DFT results

hexagonal BaMgPH [P6_3mc], (0001) plane strained biaxially by -3%, remaining dimensions unchanged
functional: HSE06
calculated smallest direct gap: 2.245 eV
strain-induced change in total energy: 16.72 meV per atom
average in-plane normal stress (+ tensile, − compressive): -4.155 GPa

trigonal GeSi2 [P3m1]
functional: r2SCAN
calculated smallest direct gap: 1.542 eV

tetragonal MgZn2O3 [I4/mmm], at a pressure of 3 GPa
functional: mBJ
calculated smallest direct gap: 5.028 eV
experiment: MgZn2O3 (alloy, P63mc): band gap 3.99 eV (film, optical transmission)

orthorhombic CsCaCuSe2 [Cmme]
functional: r2SCAN
calculated smallest direct gap: 2.570 eV